Computed values

- chalcopyrite CuAlSe₂ (space group I4̄2d, no. 122): HSE12 computed energy band gap 2.7 eV [experimental value: band gap 2.7 eV (chalcopyrite, direct)]
- delafossite AgInO2 (space group R-3m): r²SCAN+D4 computed energy band gap 0.7 eV [experimental value: optical gap 1.9 eV (optical onset)]
- ordered Ba₀.₅Sr₀.₅CdSb₂ (space group P4mm, no. 99), 3:3 superlattice: HSE06 computed energy band gap 0.0 eV
- TaTiIr10 (space group Pmma), 2 + 2 superlattice: r2SCAN computed energy band gap 0.0 eV